First-principles data

## W (Im-3m, #229), (110) slab, 11.2 Å film
rev-vdW-DF2 results
N(E) within ~0.2 eV of E_F: 0.675 states/eV per atom

## O4 Ta1 Y1 (P2_1, #4)
GGA-PBE results
remark: doubtful: it includes the strain energy of another functional's geometry
ΔH_f: -3.24 eV/atom
observed: O4 Ta1 Y1 (M' monoclinic, P2/c): formation enthalpy -3.571 eV/atom (powder, 298 K, oxide melt solution calorimetry with literature oxide enthalpies)

## Ga1 Pt1, (001) film, about 8 Å thick, with Co for the outermost Pt
r²SCAN results
remark: doubtful
WF: 4.72 eV

## Cd5 Se3 Te3 Zn1 (Cm, #8)
r²SCAN results
harmonic mean of the directional hole effective masses: 0.252 m0

## C2 Hf1 Ta1 (P4/mmm, #123), (110) slab, 9.0 Å film
PET-OMAD-S (machine-learned potential) results
surface formation energy: 1.75 J m-2

## Cl3 Cs1 Mg1 (P6_3/mmc, #194)
PBE0@PBE results
calculated VBM–CBM gap: 7.53 eV
observed: band gap 8.5 eV

## Co2 Ge3 Hf3 (Cmcm, #63), (001) slab, 19.7 Å film
r²SCAN results
remark: doubtful: it includes the strain energy of another functional's geometry
surface formation energy: 1.77 J m-2

## S1 Se1 Zr1 (P6_3mc, #186)
r2SCAN+rVV10 results
remark: doubtful
N(E) within ~0.4 eV of E_F: 0.155 states/eV per atom

## Cd1 S2 Zn1 (R3m, #160), (11-20) slab, 4.0 Å film
GGA-PBEsol results
IP: 6.12 eV

## HfZr3Mn8 (P3m1)
r²SCAN results
N(E) within ~0.4 eV of E_F: 0.854 states/eV per atom
spin polarisation in the vicinity of the Fermi level: 19.38 %
max. atomic spin moment m_s: 2.224 Bohr magnetons

## B6 Mo5 (Cmmm, #65), vanadium atom occupying a molybdenum lattice site (site 1 of 3), 20% V
r²SCAN results
lattice parameter a: 3.059 angstrom
b-axis lattice constant: 22.12 angstrom
unit-cell parameter c: 3.128 angstrom
mean distance between the dopant and its 7 nearest neighbours: 2.293 angstrom
change in average atomic volume: -2.327 %

## O6 Se2 Ti1 (P2_1/c, #14), antimony atom occupying a titanium lattice site, 1 in 4
GGA-PBEsol results
remark: doubtful: it includes the strain energy of another functional's geometry
substitutional energy: 6.84 eV

## N1 Zr1 (P6_3/mmc, #194), neutral hydrogen interstitial defect, under +0.8% of biaxial strain in the (0001) plane, 36-atom cell
GGA-PBEsol results
N(E) within ~0.4 eV of E_F: 0.245 states/eV per atom

## ZnN2O6 (Pa-3), Al substituting for Zn, 1 in 4
GGA-PBEsol results
calculated largest eigenvalue gap in the neighborhood of the Fermi level: 3.065 eV
calculated energy gap between occupied and unoccupied states: 0.000 eV

## Hf1 Se4 Zr1 (C2/m, #12), sheet, 2 layers
HSEsol results
calculated VBM–CBM gap: 0.90 eV

## O8 Ti3 Zr1 (Cmmm, #65), (100) slab, 9.9 Å film
r2SCAN+rVV10 results
IP: 7.66 eV